When tungsten molybdenum sulfide (WMoS4) (Pm) (biaxial ε∥ = +0.75%, (001) plane) is calculated with DFT (r2SCAN), the theoretical electronic band gap is 0.9 eV. In experiments on unstrained WMoS4 (alloy, P63/mmc), the band gap is 1.4 eV (photoluminescence at ambient conditions).
When ScNbSn4 (F222) (+3% biaxial strain in the (010) plane, other dimensions held) is calculated with PET-OMat-S (machine-learned potential), the total energy per atom referenced to zero strain is 23.72 meV/atom and the average in-plane normal stress (+ tensile, − compressive) is 5.199 GPa.
We ran SevenNet-0 (machine-learned potential) on MoGeSi (I4mm) and found that its elastic stiffness c44 is 49.33 GPa.
When zinc iron silicide (Zn2FeSi) (Fm-3m) (at 12 GPa) is calculated with DFT (r2SCAN) (remark: doubtful), the avg. Fermi velocity vF is 5.453 10⁵ m/s.
We ran DFT (PBE) on indium lutetium oxide (InLuO3) (R32) and found that its volume per atom is 14 Å^3/atom.
We ran DFT (PBEsol) on titanium tantalum silicide (TiTaSi4) (Amm2) and found that its lattice parameter a is 3.575 Å, its b-axis length is 3.529 Å, its c lattice constant is 13.56 Å, its density is 6.622 g/cm3, its mean distance to the closest neighbouring atom is 2.503 Å and its shortest bond length from Ta to its first coordination sphere is 2.609 Å.
When MnFePt6 (P4/mmm) is calculated with SevenNet-0 (machine-learned potential), the min. optical phonon freq. at Γ (imag. as negative) is 57.48 cm^-1.
When a two-dimensional crystal of tungsten molybdenum sulfide (W2MoS6) (uniaxial Δa/a0 = +4.8% at fixed transverse dimensions, with a the shortest lattice vector) is calculated with DFT (PBEsol), the E_vac − E_VBM is 5.7 eV.